* AuSn (R-3m, #166): DFT (PBEsol) (remark: without LO-TO splitting) highest-frequency Γ mode without LO–TO splitting 130 1/cm
* Sn2SiGe2 (R3m): r²SCAN+SOC (remark: doubtful: it includes the strain energy of another functional's geometry) formation energy per atom 0.12 eV/atom
* Cr3Si-type V3As: HISS calculated energy gap 0.00 eV; vs experiment: band gap = 0 eV (A15, a metal, no gap)
* ZnTe (zinc telluride) (P63mc, #186): DFT (r2SCAN) mass density 5.608 g/cc, mean distance to the closest neighbouring atom 2.646 Å, lattice parameter a 4.320 Å, c-axis lattice parameter 21.22 Å, Te-site bond length averaged over the 4 nearest neighbours 2.648 Å; vs experiment: ZnTe (cubic, F-43m): density = 5.51 g/cm³ (298 K)
* B2PAs (Pmc21), -1.2% biaxial strain in the (001) plane: MN12-SX calculated energy gap 1.41 eV
* Ag4CuAu3Bi4 (I-42m), on the lattice of Ag4CuAu3Sb4: DFT (r2SCAN) (remark: without LO-TO splitting) highest-frequency Γ mode without LO–TO splitting 152 1/cm
* face-centered cubic lead: DFT-LDA average volume per atom 29.2 Å³ per atom; vs experiment: volume = 30.32 Å³/atom (diffraction)
* LaPtNiAl (R3m, #160): PET-OMat-S (machine-learned potential) formation energy per atom -0.84 eV/atom